Calculated properties

ordered Cd₀.₈₇₅Zn₀.₁₂₅S₀.₆₂₅Se₀.₃₇₅ (P3m1, #156), V_Cd⁰ (site 3 of 7), 48-atom cell | r2SCAN | avg. 1NN radial relaxation around the defect (+ outward, − inward): -0.071 Å | max. displacement of host atoms: 0.154 Å
V2FeGa (Ama2), neutral V-on-Fe antisite, 32-atom cell, from the pure elements | HSE06 (remark: doubtful: it includes the strain energy of another functional's geometry) | formation energy E_f: -1.5 eV
ScTiN (Pnma, #62), V_Ti⁰, 24-atom cell, from the pure elements | MACE-MPA-0 (machine-learned potential) | formation energy E_f: 2.3 eV
ordered Ge₀.₇₅Si₀.₂₅(110) surface (I-42d, #122), 11.9 Å film, hydrogen-capped | r2SCAN+D3(BJ) | γ (relative to bulk and molecular H₂): 0.409 J/m²
Y₃ScAl₄ (P4/mmm, #123) | r2SCAN | near-Fermi-level density of states (DOS, window half-width ≈ 0.2 eV): 0.344 states/eV per atom
ordered NbWGe₁.₅Si₂.₅ (Pmm2, #25), Bi_Ge (site 2 of 3), 1 in 6 | r2SCAN | near-Fermi-level density of states (DOS, window half-width ≈ 0.4 eV): 0.264 states/eV per atom
Ta3WMn2, (101) film, about 12 Å thick ({310} on the underlying cubic axes), with Cr for the outermost Mn | HISS (remark: doubtful: the result may owe much to the strain of another method's geometry) | work function φ: 4.1 eV
ScCu₆O₈ (Fm-3m, #225), Cuᵢ⁰, 60-atom cell | HSE06 | near-Fermi-level density of states (DOS, window half-width ≈ 0.4 eV): 0.323 states/eV per atom
Lu₃ScC₂F₄ (Cm, #8) | PBEsol (remark: doubtful) | conduction-band effective mass: 0.49 m₀
InGa4Al (C2/m), (100) surface, 13.5 Å film | WC (remark: doubtful) | near-Fermi-level density of states (DOS, window half-width ≈ 0.2 eV): 0.369 states/eV per atom
KCaAs(100) surface (P4/nmm, #129), 5.1 Å film | HSE03 | computed energy gap: 1.0 eV
AcAlS₃ (C2/m, #12), Cl_S (next to 2 Al), 1 in 18 | HSE06 | computed largest energy gap near the Fermi level: 2.695 eV | computed energy gap between occupied and unoccupied states: 0.000 eV
Zr₃NiCu₂Al₃ (P31m, #157), Ag_Cu, 1 in 6 | N12-SX | near-Fermi-level density of states (DOS, window half-width ≈ 0.4 eV): 0.377 states/eV per atom
HfSiO4 (I41md) | r2SCAN | volume: 10 A^3/atom [experiment: HfSiO4 (I41/amd): volume = 10.73 Å³/atom (diffraction)]
GaTeSiAs (P3m1, #156) | vdW-DF-C09 | conduction-band effective mass: 0.10 m₀
NaHF₂(001) surface (Pnnm, #58), 5.2 Å film | BLYP | computed direct band gap: 6.343 eV
SrScAs (I4/mmm, #139), Na_Sr, 1 in 10 | PBEsol | near-Fermi-level density of states (DOS, window half-width ≈ 0.4 eV): 1.011 states/eV per atom
MnZn₄Ga₈ (Immm, #71) | PBEsol | near-Fermi-level density of states (DOS, window half-width ≈ 0.4 eV): 0.445 states/eV per atom | spin polarization around the Fermi energy: -24.16 % | maximum local spin moment: 1.910 μ_B
Cu₄Cd₂HfSnS₈ (Amm2, #38) | MACE-MPA-0 (machine-learned potential) | G_Hill: 19.75 GPa | polycrystalline Young's modulus (Hill): 53.58 GPa | highest zone-center phonon frequency of the computed cell: 358.6 cm-1 | mixing energy relative to Cu₂CdSnS₄ and Cu₂CdHfS₄ in the I-42m structure: -3.143 meV/atom | Poisson's ratio νH in the Hill approximation: 0.357 | speed of sound (longitudinal, polycrystalline): 4.238 km s⁻¹
PdAg₅(100) surface (Cmmm, #65), 8.1 Å film | HSE06 | work function φ: 4.3 eV
BaSrMgGa₂As₄ (Cm, #8) | PBEsol | formation energy from the elements: -0.7 eV per atom
CaScCuS2Te (Cmcm), neutral Te-on-S antisite, 36-atom cell | r2SCAN | computed largest energy gap near the Fermi level: 0.348 eV | computed energy gap between occupied and unoccupied states: 0.348 eV
ErTiGe, thin film exposing the (001) face, about 8 Å thick, with La for the outermost Er | HISS (remark: doubtful) | work function φ: 2.5 eV
AuCuInSn₃ (P3m1, #156), Ga_Sn (site 4 of 6), 1 in 18 | r2SCAN | substitution energy: -0.1 eV
Hf₃RhCu₂ (P4/mmm, #123) | PBEsol | volume: 17 A^3/atom
Ti₃Sn (I4/mmm, #139) | r2SCAN | volume: 18 A^3/atom
PtPd₆Au₂ (C2/m, #12) | PBEsol | near-Fermi-level density of states (DOS, window half-width ≈ 0.2 eV): 1.544 states/eV per atom
CuAu₁₁Si₂ (Cm, #8), close pair | PBEsol | near-Fermi-level density of states (DOS, window half-width ≈ 0.4 eV): 0.314 states/eV per atom | pair association energy (negative favors association): 0.057 eV
Hg₃PbTe₄ (Pm-3m, #221) | r2SCAN (remark: doubtful: the cell and its end members may not have kept one structure) | mixing energy relative to PbTe and HgTe in the Fm-3m structure: 38.91 meV/atom
MoPd₅ (Cmmm, #65), V_Pd⁰ (site 2 of 3), 36-atom cell, Mo-rich | BLYP (remark: doubtful: it includes the strain energy of another functional's geometry) | formation energy E_f: 0.6 eV
Ca2PtGe2 (C2/m), neutral Ca vacancy (11-fold site), 30-atom cell | r2SCAN | near-Fermi-level density of states (DOS, window half-width ≈ 0.4 eV): 0.441 states/eV per atom
Pb₅CdSe₃Te₃ (Pmm2, #25), Te_Pb⁰ (site 1 of 5), 24-atom cell | r2SCAN | avg. 1NN radial relaxation around the defect (+ outward, − inward): -0.011 Å | max. displacement of host atoms: 0.210 Å